Calculations on Pb2Si3C2Ge3 (space group R3m) with GGA-PBEsol yield a density of states within about 0.2 eV of the Fermi energy of 0.223 states/eV per atom.
Calculations on triclinic Rb4NiCo2O6 (space group #2) with PBE+U yield a magnetic moment per atom of 0.00 μB per atom.
With rev-vdW-DF2, we obtain for trigonal ordered Ga0.75Al0.25Te0.25Se0.75 (space group #156) a reciprocal of the direction-averaged inverse hole effective mass of 0.172 m0.
Calculations on tetragonal CrNi12Sn3 (space group #123) with GGA-PBEsol yield a lattice constant a of 3.641 Å, a cell parameter along the c axis of 14.46 Å, a density ρ of 9.643 g/cm^3 and a ⟨d_NN⟩ of 2.525 Å.
Calculations on tetragonal Hf5N4 (space group #87) with GGA-PBEsol yield a mean atomic volume of 12.6 Å3/atom.
Calculations on rhombohedral CdPb3S3Se (space group #160) (at the lattice parameters of MgPb3S3Se) with HSE yield a theoretical E_g (direct) of 1.124 eV.
Calculations on cubic Cs3SO4F (space group #215) with PBEsol+D3 (remark: doubtful) yield a reciprocal of the direction-averaged inverse hole effective mass of 2.387 m0.
With LDA, we obtain for Hf2FeIr3 (space group Cmmm) (-0.75% uniaxial strain along [001]) a density of states within about 0.2 eV of the Fermi energy of 0.834 states/eV per atom, a spin polarization P close to the Fermi level of -39.75 % and a largest local magnetic moment (spin contribution) of 1.823 μ_B.
Calculations on orthorhombic AgTeS2 (space group #31) (+1% (010) biaxial strain) with GGA-PBEsol yield a mean atomic volume of 23.4 Å3/atom.
Calculations on rhombohedral Mg2YTaO6 (space group #146) with r2SCAN+rVV10 (remark: doubtful: it includes the strain energy of another functional's geometry) yield an E_form of -3.37 eV/atom.
With rigid-ion Morse (force field), we obtain for SrCa4O5 (space group C2/m) a lowest optical-branch frequency at the BZ center (negative for an imaginary mode) of 121.7 cm^-1.
With r2SCAN+D3(BJ), we obtain for urea (CH4N2O) (space group P-421m) (at 6 GPa) (remark: without LO-TO splitting) a highest optical phonon frequency at Γ of 3602 cm^-1. Experiment gives CH4N2O (P-421m) a highest zone-centre phonon of 3453 cm⁻¹ (film, FTIR transmission).
Calculations on monoclinic KNaPuCl6 (space group #8) with PBEsol+SOC yield a largest local magnetic moment (spin contribution) of 3.837 μ_B and a largest absolute orbital contribution to an atom's magnetic moment of 2.925 μ_B.
Calculations on rhombohedral Ba2LaRuO6 (space group #148) (uniaxial strain ∥ [0001]: +1%) with HSE yield a largest local magnetic moment (spin contribution) of 2.196 μ_B, an elastic strain energy of 0.427 meV atom⁻¹ and a longitudinal stress in uniaxial tension (+) or compression (−) of 1.023 GPa. In experiments on unstrained Ba2LaRuO6 (P-1), the ordered moment is 1.96 μB (powder, for Ru, neutron diffraction).
Calculations on delafossite silver aluminium oxide (space group #166) (uniaxial strain ∥ [1-100]: -0.8%) with SOGGA11 yield an elastic strain energy of 0.769 meV atom⁻¹ and a longitudinal stress in uniaxial tension (+) or compression (−) of -2.141 GPa.
With vdW-DF-C09, we obtain for orthorhombic InAl2B2Sb4As (space group #44) a m_e* of 0.17 m0.
With N12-SX, we obtain for hexagonal ordered Mo2In0.5Al0.5C (space group #187) a theoretical bandgap of 0.00 eV.
Calculations on dhcp palladium (space group #194) with GGA-PBEsol yield a C13 of 151.7 GPa, a C33 of 306.2 GPa, a C44 of 41.57 GPa, a Poisson's ratio (Hill) of 0.390, a polycrystalline longitudinal sound velocity of 4.730 km/s and a transverse wave speed c_T in a polycrystalline solid of 2.008 km/s. Measurements on Pd (Fm-3m) find a Poisson's ratio of 0.39 (polycrystal, 295 K). Measurements on Pd (cubic, Fm-3m) find a longitudinal speed of sound of 4.64 km/s (0 K). Measurements on Pd (fcc, Fm-3m) find a transverse speed of sound of 1900 m/s, or 1.9 km/s.
With r2SCAN+D3(BJ), we obtain for monoclinic FeNb2S6 (space group #8) (uniaxial strain ∥ [010]: -0.8%) (remark: doubtful) a m_e* of 0.98 m0.
Calculations on monoclinic Mn2Co2Al7 (space group #12) (+2% (001) biaxial strain, out-of-plane dimension fixed) with r²SCAN yield a theoretical bandgap of 0.00 eV.
Calculations on tetragonal Rh4CuAl5 (space group #123) with SOGGA11 yield an E_form of -0.92 eV/atom.
Calculations on chalcopyrite silver gallium disulfide (-0.8% (110) biaxial strain) with r²SCAN yield a m_e* of 0.18 m0.
Calculations on C5H5BrClN (space group Pca21) (at 1 GPa) with HSE06+D3(BJ) yield a m_e* of 2.77 m0.
With GGA-PBEsol, we obtain for cubic Ba3BiO (space group #221) a mean atomic volume of 30.9 Å3/atom.
Calculations on orthorhombic TiTaPt2AlCu3 (space group #25) (-1% (001) biaxial strain) with r²SCAN yield a density of states within about 0.2 eV of the Fermi energy of 0.590 states/eV per atom, an elastic strain energy of 1.383 meV atom⁻¹ and a half-trace of the in-plane stress tensor (compression negative) of -1.397 GPa.
Calculations on orthorhombic InS (indium(II) sulfide) (space group #58) (+3% strain along the [100] axis, no transverse cell relaxation) with HSE yield a ⟨d_NN⟩ of 2.521 Å, a shortest In–neighbor distance in the first coordination shell of 2.521 Å and a longest In bond length in the first coordination shell of 2.813 Å.
Calculations on triclinic C4H8N2O2Se (space group #2) (+1% (010) biaxial strain) with r2SCAN+D3(BJ)-ATM yield a mean atomic volume of 9.8 Å3/atom.
With GGA-PBEsol, we obtain for orthorhombic TaMoRuCo4Rh (space group #38) a theoretical bandgap of 0.00 eV.
Calculations on tetragonal AgCu2AlTe4 (space group #121) with MACE-MPA-0 (machine-learned potential) yield an isotropic shear modulus μ (Hill approximation) of 11.39 GPa, a Hill Young's modulus E_H of 31.54 GPa, a C11 of 56.31 GPa, a C12 of 41.25 GPa, a C13 of 40.02 GPa and a C33 of 53.93 GPa.
Calculations on rhombohedral TaTiCo3Cu (space group #160) (uniaxial strain ∥ [0001]: +0.8%) with MACE-MPA-0 (machine-learned potential) yield a mean atomic volume of 12.8 Å3/atom.
Calculations on monoclinic SrHOCl (space group #12) with r²SCAN yield a mean atomic volume of 18.7 Å3/atom.
With MACE-MPA-0 (machine-learned potential), we obtain for monoclinic PtPd2Ni6 (space group #12) a mean atomic volume of 12.6 Å3/atom.